First-principles data

MgGeO3 (Pbca) by HSE06 → volume 11 Å³/atom [experiment: MgGeO3 (C2/c): volume = 10.88 Å³/atom (293 K, diffraction)]
chalcopyrite CuBSe2 by rev-vdW-DF2 → volume 17 Å³/atom
orthorhombic BaRhCd (No. 62) by r2SCAN → volume 25 Å³/atom
rhombohedral TlBS2 (No. 167) by r2SCAN+rVV10 → volume 24 Å³/atom [experiment: TlBS2 (R-3m): volume = 20.49 Å³/atom (diffraction)]
Cu3N (Pm-3m) by r2SCAN → volume 14 Å³/atom [experiment: volume = 13.87 Å³/atom (diffraction)]
V6MoMn (R-3m) by r2SCAN → volume 13 Å³/atom
tetragonal CaCu4P2 (No. 136) by r2SCAN → volume 14 Å³/atom
WMoO4 (Cmmm) by r2SCAN+U → volume 12 Å³/atom
tetragonal Zr2Ir (No. 140) by r2SCAN → volume 20 Å³/atom
trigonal FeAs2O6 (No. 162) by r2SCAN → volume 10 Å³/atom
B2 W0.5Mo0.5 by r2SCAN → volume 16 Å³/atom
Ag3PbF6 (Cmmm) by r2SCAN → volume 17 Å³/atom
orthorhombic YNiAl4 (No. 63) by r2SCAN → volume 17 Å³/atom
tetragonal BaTa4O6 (No. 123) by r2SCANh → volume 13 Å³/atom
wurtzite AlN (P63mc) by r2SCAN+rVV10 → volume 10 Å³/atom [experiment: volume = 10.43 Å³/atom (diffraction)]
cubic HfRu3B (No. 221) by r2SCAN → volume 14 Å³/atom